DFT results

Formula & Symmetry & Case & measured & Functional & Remark & Atomic volume [Å^3/atom] \\
\hline
In$_2$GaAlS$_6$ & P$\bar{6}$m2 & 0.5 GPa & - & PET-OMat-S+D3(BJ) (machine-learned potential) & - & 20.6 \\
gallium trifluoride & R$\bar{3}$c & - & volume = 11.77 Å³/atom (293 K, diffraction) & PET-MAD-S 1.6+D3(BJ) (machine-learned potential) & - & 11.2 \\
NbTaC$_2$ & P4/mmm & - & - & AM05 & - & 10.9 \\
GeSnSSe & R3m & -2% (0001) biaxial strain & - & PBEsol & - & 22.3 \\
WGeSiO$_6$ & P2 & - & - & PBE & - & 18.8 \\
RuCo2NiSi8 & R3m & at 7.5 GPa & - & r2SCAN & - & 12.7 \\
Ge$_2$SiN$_4$ & Cc & - & - & PET-MAD-S 1.6+D3(BJ) (machine-learned potential) & - & 10.6 \\
MnNBr & P$\bar{6}$m2 & - & - & LDA & not the ground state & 16.6 \\
BaCuSnS$_4$ & I4mm & - & - & PBEsol & - & 23.0 \\
Ge$_2$ZrTiO$_6$ & Pmm2 & 6 GPa & - & MACE-MPA-0 (machine-learned potential) & - & 13.1 \\
TiGeO$_4$ & Cmmm & +2% (100) biaxial strain & - & PET-MAD-S 1.6 (machine-learned potential) & - & 10.2 \\
AgGaOS & Pmm2 & - & - & PBEsol & - & 16.9 \\
SnGeO$_2$ & Cmc2$_1$ & - & - & rev-vdW-DF2 & - & 16.5 \\
NiVAs2 & Pmn21 & +1.6% uniaxial strain along [100] & - & PBEsol & - & 14.4 \\
AlB$_2$N$_3$ & P$\bar{3}$m1 & - & - & r2SCAN+D3(BJ) & - & 11.0 \\
AlWMo$_2$ & P2/m & +1.6% (100) biaxial strain & - & EAM (force field) & - & 16.7 \\
In3AlP4 & Cm & -2.4% uniaxial strain along [001] & - & CHGNet 0.3.0 (machine-learned potential) & - & 24.4 \\
rubidium hexachlorostannate & Fm$\bar{3}$m & - & volume = 28.94 Å³/atom (diffraction) & MACE-MPA-0+D3(BJ) (machine-learned potential) & - & 28.7 \\
orthorhombic DyFe3B & Imma & - & - & PBE & - & 14.2 \\
TaWTi6C8 & P2/m & -2.25% uniaxial strain along [010] & - & PBEsol & - & 10.0 \\
PbFCl-type bismuth oxide bromide & - & - & volume = 20.64 Å³/atom (diffraction) & RPBE+D3 & - & 21.9 \\
AgInMo2O8 & I-4 & at 5 GPa & - & CHGNet 0.3.0 (machine-learned potential) & - & 12.3 \\
TiAlN$_2$ & P4/mmm & - & - & PET-OMat-S (machine-learned potential) & - & 9.2 \\
rock-salt CsBr & Fm-3m & - & - & PET-MAD-S 1.6 (machine-learned potential) & - & 48.9 \\